First-principles data

ScCuSi (Pnma) was studied in r²SCAN, where its cell volume per atom equals 15.5 A^3/atom.

NaFeO2 (P4_12_12) was studied in r2SCAN+U, where its cell volume per atom equals 13.9 A^3/atom. In the lab, NaFeO2 (Pna21) shows a volume of 13.60 Å³/atom (diffraction).

Within r2SCAN+rVV10, CsLiAu2S2 (Cmme) is found to have a cell volume per atom of 25.0 A^3/atom.

Within r2SCAN+rVV10, Ta8CoTe (Pmmn) is found to have a cell volume per atom of 18.4 A^3/atom.

Within r²SCAN, BaMnAgAs2 (I-4m2) is found to have a cell volume per atom of 23.8 A^3/atom.

Ta2CrOs (Fm-3m) was studied in r²SCAN, where its cell volume per atom equals 15.3 A^3/atom.

Cs6HgBi2 (Fm-3m) was studied in GGA-PBE, where its cell volume per atom equals 58.7 A^3/atom.

LiAlS2 (P3221) was studied in r²SCAN, where its cell volume per atom equals 19.4 A^3/atom.

Within r²SCAN, LiMn8Ge3 (Cmcm) is found to have a cell volume per atom of 14.0 A^3/atom.

Within r²SCAN, ThCo3Ni2 (P6/mmm) is found to have a cell volume per atom of 14.0 A^3/atom.

Within HSE, TlFeS2 (Ima2) is found to have a cell volume per atom of 25.7 A^3/atom. Measurements on TlFeS2 (C2/m) find a volume of 23.69 Å³/atom (diffraction).

Within r²SCAN, La9Rh2Te8 (R-3m) is found to have a cell volume per atom of 32.3 A^3/atom.

Within r²SCAN, C14 Laves phase ScRe2 is found to have a cell volume per atom of 17.1 A^3/atom. Experimentally, ScRe2 (P63/mmc) has a volume of 17.23 Å³/atom (diffraction).

Within r²SCAN, YZnSn2 (P4/nmm) is found to have a cell volume per atom of 23.2 A^3/atom.

PaNSe (P4/nmm) was studied in r2SCAN+rVV10, where its cell volume per atom equals 17.5 A^3/atom.

AcAlCl6 (R3) was studied in r2SCAN+rVV10, where its cell volume per atom equals 25.5 A^3/atom.

MnFeS2 (Pccm) was studied in GGA-PBEsol, where its cell volume per atom equals 16.2 A^3/atom.

CdZnNCl (Pnma) was studied in r²SCAN, where its cell volume per atom equals 19.5 A^3/atom.

Within r²SCAN, Fe5TiS8 (R-3m) is found to have a cell volume per atom of 17.6 A^3/atom.

Within r²SCAN, Ba7MnHgGe (P4/nmm) is found to have a cell volume per atom of 49.7 A^3/atom.

Within GGA-PBE, LaGeTe (P4/nmm) is found to have a cell volume per atom of 29.0 A^3/atom.

Within r²SCAN, KBa2FeSe4 (I-42m) is found to have a cell volume per atom of 30.2 A^3/atom.

Within r²SCAN, Tm2O3 (Pmn2_1) is found to have a cell volume per atom of 13.3 A^3/atom. Experimentally, Tm2O3 (Ia-3) has a volume of 14.43 Å³/atom (diffraction).

HfCrGe (I4/mmm) (spin polarisation off) was studied in r²SCAN, where its cell volume per atom equals 15.8 A^3/atom.